First-principles data

K2Mo2O7 (P-1) was studied in B3LYP, where its unit-cell parameter a equals 7.072 angstrom, its b lattice parameter equals 7.403 angstrom, its c equals 7.750 angstrom, its angle between the b and c axes equals 81.21 degrees, its crystallographic angle β equals 69.32 degrees and its lattice angle γ equals 85.75 degrees.
Within PBE, green phase BaTm₂CuO₅ is found to have a volume per atom of 13.5 Å³/atom. Measurements on BaTm2CuO5 (Pnma) find a volume of 13.39 Å³/atom (diffraction).
Within B3LYP, cubic Cu₃N (Pm3̄m) is found to have a calculated smallest direct gap of 2.37 eV. In experiments on Cu3N (Pm-3m), the smallest direct gap is 2.21 eV (film, deposited in pure N2 at 3.5 Pa, Tauc plot).
K2S (Fm-3m) was studied in optB88-vdW, where its volume per atom equals 33.2 Å³/atom. In the lab, it shows a volume of 33.65 Å³/atom (diffraction).
Within rVV10, L10 FePt (P4/mmm) is found to have a unit-cell parameter a of 2.753 angstrom and a c of 3.787 angstrom. Experimentally, FePt (P4/mmm) has a = 2.719, c = 3.722 Å (CuAu type (L1_0), primitive tetragonal cell, c/a = 1.369).
Tl3CuNb2Se12 (P21/c) was studied in PBE (remark: it relaxed far from the starting structure), where its volume per atom equals 29.2 Å³/atom. When Tl3CuNb2Se12 (P21/c) is measured, the volume is 26.09 Å³/atom (175 K, diffraction).
Within r2SCAN+D4, monoclinic BaTi₅O₁₁ (P2₁/c) is found to have a calculated smallest direct gap of 3.14 eV.
Within PBE0, Ca2Ta2O7 (C2) is found to have a calculated band-gap energy of 5.71 eV.
Within B3LYP, Li2MoO4 (R-3) is found to have a static εr of 5.3. Experiment gives it a static permittivity of 5.61 (rhombohedral, ceramic, microwave frequency, 95.7% dense, cold sintered).
MgO was studied in r2SCANh, where its high-frequency relative permittivity equals 2.92. As measured, it has an electronic permittivity of 3 (from n squared).
Within vdW-DF3-opt2, FeB-type LaSi is found to have a volume per atom of 25.2 Å³/atom. Experiment gives it a volume of 25.16 Å³/atom (diffraction).
CuSiO3·H2O (R-3) was studied in r²SCAN, where its volume per atom equals 9.9 Å³/atom. Measurements on it find a volume of 9.99 Å³/atom (diffraction).
Within LAK, Hf₂SnC MAX phase is found to have a bulk elastic modulus of 144 GPa. In the lab, it shows a bulk modulus of 169 GPa (MAX phase).
LaRhO3 (Pnma) was studied in HSE06, where its calculated band-gap energy equals 2.15 eV. Experimentally, LaRhO3 (Pnma) has a band gap of 1.35 eV.
Within CAM-B3LYP, tetragonal MnGeP₂ (I4̄2d) (at the r²SCAN equilibrium geometry) is found to have a calculated smallest direct gap of 5.09 eV.
braunite Mn₇SiO₁₂ was studied in HSE06, where its bulk elastic modulus equals 191 GPa.
Within AM05, orthorhombic KNb₃O₈ (Cmcm) (remark: without LO-TO splitting) is found to have a highest phonon wavenumber at q = 0 (without LO–TO splitting) of 975 cm⁻¹.
Within PBE, C40 TaSi₂ (P6₄22) is found to have a unit-cell parameter a of 4.806 angstrom. In the lab, it shows a = 4.773, c = 6.552 Å (CrSi2 type).
Within HSE06+D3, ZrAu2 (I4/mmm) is found to have a ΔEf of -0.65 eV atom⁻¹.
ZnO was studied in HSE06, where its maximum phonon frequency at Γ with the non-analytical term correction equals 586 cm⁻¹. In experiments on it, the zone-centre LO phonon is 583 cm⁻¹ (wurtzite, E1, bulk, Raman).
Within r2SCAN with independent particles and HSE06's gap, where absorption reaches 1 per μm, ceria (CeO₂) (Fm3̄m) (at the r²SCAN equilibrium geometry) (remark: by direct transitions alone, 0.17 eV above the indirect gap) is found to have a calculated Eg^opt of 3.69 eV. In the lab, it shows an optical gap of 3.25 eV (from O 2p to Ce 4f states, at an unstated temperature, by diffuse reflectance).
Within optB86b-vdW, Pd2Si (P-62m) is found to have a ΔEf of -0.68 eV atom⁻¹. Experiment gives it a formation enthalpy of -240 kJ/mol, or -0.828 eV/atom (298 K).
KPb2Cl5 (P21/c) was studied in HSEsol (remark: it relaxed far from the starting structure), where its polycrystalline shear modulus G equals 12.2 GPa, its polycrystalline Young's modulus E equals 31.5 GPa, its polycrystalline Poisson's ratio ν equals 0.294, its c11 equals 45.4 GPa, its c12 equals 19.2 GPa and its c13 equals 20.7 GPa. As measured, it has a shear modulus of 11.1 GPa (G55, approximate) and a Young's modulus of 24.9 GPa (single crystal, E2, along axis 2, approximate).
Within HSE06, layered perovskite La₂Ti₂O₇ (P2₁) is found to have a ΔEf of -3.49 eV atom⁻¹.
Within BEEF-vdW, monoclinic Cu₂GeS₃ is found to have a longitudinal sound speed of 4.99 km/s, a transverse sound speed cT of 2.70 km/s and a TD of 331 K. In the lab, it shows a longitudinal speed of sound of 5.66 km/s (298 K, ultrasonic) and a Debye temperature of 254 K (300 K).
Li2In2GeS6 (Cc) was studied in r2SCAN+rVV10, where its volume per atom equals 22.4 Å³/atom. When Li2In2GeS6 (Cc) is measured, the volume is 22.29 Å³/atom (296 K, diffraction).
Within HSEsol, hexagonal close-packed Tl is found to have a TD of 88.3 K. When it is measured, the Debye temperature is 100 K (hexagonal, mean characteristic temperature).
Within PBE0, zircon-type LuVO₄ is found to have a volume per atom of 12.8 Å³/atom. In the lab, it shows a volume of 12.80 Å³/atom (298 K, diffraction).
Within PBE0, orthorhombic HoCoO₃ is found to have a unit-cell parameter a of 5.373 angstrom, a b lattice parameter of 7.316 angstrom and a c of 5.102 angstrom. In the lab, it shows a = 5.416, b = 7.375, c = 5.144 Å (diffraction, on the paper's own axes).
Within r2SCAN+rVV10, triclinic CuWO4 (P-1) is found to have a volume per atom of 10.9 Å³/atom. Measurements on CuWO4 (P-1) find a volume of 11.10 Å³/atom (diffraction).
α-WCl₆ was studied in vdW-DF3-opt2, where its calculated smallest direct gap equals 1.53 eV.
B2 TlBr was studied in HSE06+D3, where its TD equals 131 K. Measurements on TlBr (Pm-3m) find a Debye temperature of 114 K (from elastic constants).